optB88-vdW gives Hg2SCN (C2/m, #12) a cell volume per atom of 23.0 Å^3/atom. rev-vdW-DF2 gives Sb2Te2Se (Cm, #8) a cell volume per atom of 31.2 Å^3/atom. When Sb2Te2Se (R-3m) is measured, the volume is 30.32 Å³/atom (302 K, diffraction). PBEsol predicts that BaCu2P2 (I4/mmm) has a cell volume per atom of 18.4 Å^3/atom. r2SCAN predicts that MgTiIr2 (Fm-3m, #225) has a cell volume per atom of 14.6 Å^3/atom. r²SCAN+rVV10 gives bromide of Millon's base (Hg2NBr) a cell volume per atom of 26.8 Å^3/atom. r2SCAN gives AlAsO4 (Cmmm) a cell volume per atom of 8.9 Å^3/atom. In experiments on AlAsO4 (P3121), the volume is 13.68 Å³/atom (diffraction). r2SCAN gives Ru2OsBe (P4/mmm) a cell volume per atom of 12.2 Å^3/atom. r2SCAN gives Sc2GeS (I41/amd) a cell volume per atom of 19.5 Å^3/atom. r2SCAN predicts that Li3Be2Si2 (R-3m, #166) has a cell volume per atom of 13.4 Å^3/atom. r2SCAN predicts that Li2UO4 (C2/m, #12) has a cell volume per atom of 12.6 Å^3/atom. Experimentally, Li2UO4 (Pnma) has a volume of 11.73 Å³/atom (diffraction). r²SCAN+rVV10 gives Hg4BClF3 (Pm, #6) a cell volume per atom of 23.0 Å^3/atom. PBE predicts that Sn2TeS (Pmn2_1, #31) has a cell volume per atom of 29.9 Å^3/atom. r²SCAN+rVV10 gives NaGeCl3 (R3c, #161) a cell volume per atom of 25.6 Å^3/atom. PBEsol predicts that RuCu2AlSi (P4/nmm, #129) has a cell volume per atom of 12.2 Å^3/atom. r²SCAN+rVV10 predicts that NaZn2Bi2 (I4/mmm, #139) has a cell volume per atom of 26.1 Å^3/atom. r2SCAN gives NaAg (Pm-3m, #221) a cell volume per atom of 21.9 Å^3/atom. r2SCAN predicts that NaAsS2 (C2/c, #15) has a cell volume per atom of 22.6 Å^3/atom. As measured, NaAsS2 (P21/c) has a volume of 23.13 Å³/atom (diffraction). r2SCAN predicts that Ta2Be2Ge (P4/mbm) has a cell volume per atom of 12.9 Å^3/atom. r2SCAN gives LiScS2 (R-3m, #166) a cell volume per atom of 17.9 Å^3/atom. r2SCAN gives KPHF5 (P4/nmm) a cell volume per atom of 14.9 Å^3/atom. r2SCAN predicts that SrInPbH (P3m1) has a cell volume per atom of 25.6 Å^3/atom. r2SCAN predicts that Ta2MoB2 (P4/mbm, #127) has a cell volume per atom of 12.1 Å^3/atom. r2SCAN gives Na2Pd3AgIn2 (P-4m2, #115) a cell volume per atom of 17.7 Å^3/atom. r2SCAN predicts that Ca2MgN2 (I4/mmm) has a cell volume per atom of 16.9 Å^3/atom. r²SCAN+rVV10 predicts that NaCaBiSe3 (Cc, #9) has a cell volume per atom of 26.2 Å^3/atom. r²SCAN+rVV10 gives Ca2Tl5N (P-3m1, #164) a cell volume per atom of 25.4 Å^3/atom. r2SCAN gives Ta2N (Pnnm, #58) a cell volume per atom of 13.3 Å^3/atom. r²SCAN+rVV10 predicts that K2Al2As2O7 (P3) has a cell volume per atom of 15.9 Å^3/atom. r²SCAN+rVV10 gives Ba3ReN4I (P21/m) a cell volume per atom of 23.6 Å^3/atom. HSE06 gives YZn3N3 (P6_3/m, #176) a cell volume per atom of 14.0 Å^3/atom. r²SCAN+rVV10 gives ZrSnF6 (P2/c, #13) a cell volume per atom of 13.4 Å^3/atom. As measured, it has a volume of 13.83 Å³/atom (295 K, diffraction). r2SCAN gives OsSi2 (I4/mmm, #139) (spin-paired calculation) a cell volume per atom of 13.3 Å^3/atom.